Calculated properties

compound	space group	system	method	remark	result	lab value
spinel CdCr2O4	Fd-3m	Ga substituting for Cd, 1 in 4	SCAN	doubtful: the moment doesn't fit the electron count, so bands are partly filled on this k-mesh	net spin moment of the cell 24.55 μB; largest spin moment on one atom 2.928 μB	-
ThOSe	P4/nmm	(1 0 0) surface, 8.0-Å-thick slab	DFT (PBEsol)	-	ionization energy 4.57 eV	-
YSc3O6	R3	-	DFT-LDA	-	formation energy -3.88 eV per atom	-
diamond cubic Si	-	-	WC	-	longitudinal speed of sound in a polycrystal 8.695 km/s; transverse speed of sound in a polycrystal 5.130 km/s; elastic Debye temperature 622.5 K	longitudinal speed of sound = 9.04 km/s, transverse speed of sound = 5.84 km/s, Debye temperature = 658 K (diamond, below 4 K)
AlB2-type TiB2	-	(11-20) surface, 9.1-Å-thick slab	DFT (PBEsol)	-	work function 4.64 eV	TiB2 (P6/mmm): work function = 3.88 eV (thermionic constant term, thermionic emission)
M'-YTaO4	P2/c	V(O)^0 (3-fold site), periodic cell with 24 atoms	HSE06@PBE	-	calculated widest gap near the Fermi level 3.561 eV; calculated gap between filled and empty levels 2.132 eV	YTaO4 (P2/c): optical gap = 5.1 eV (at an unstated temperature, from absorption and luminescence, on a powder)
AlAs	-	slab model of the (10-10) surface, thickness ~14 Å, N replacing the outermost As atoms	PBEsol+D3	-	calculated band gap 0.91 eV	-
KNaSe	Pnma	-	HSE06@PBE	-	calculated smallest direct gap 2.875 eV	-
CoNiAs2	Pnnm	(0 1 0) surface, 12.5-Å-thick slab	r2SCAN meta-GGA	-	work function 5.05 eV	-
La2NiS4	I4/mmm	-	MACE-MPA-0 (machine-learned potential)	-	bulk modulus 77 GPa	-
ZrNiSi2	Pmn21	(1 0 0) surface, 9.6-Å-thick slab	DFT (PBEsol)	-	density of states within about 0.2 eV of the Fermi level 0.416 states/eV per atom	-
ordered Hf0.5Zr0.5O2	I41/a	(1 1 0) surface, 7.1-Å-thick slab	DFT (PBEsol)	-	calculated smallest direct gap 3.570 eV	-
ordered LiTa0.5Nb0.5O3	R3	Sn(Nb), 1 out of 4	mBJ	-	net spin moment of the cell 1 μB; largest spin moment on one atom 0.242 μB	-
AlB3N4	-	sheet	DFT (PBEsol)	-	ionization energy 5.67 eV	-
CoAg2Cu	Ama2	(1 0 0) surface, 6.5-Å-thick slab	EAM (force field)	-	surface energy 1.12 J/m²	-
In6Te2SSe3	-	ultrathin sheet	HSE06@PBE	-	calculated band gap 1.99 eV	-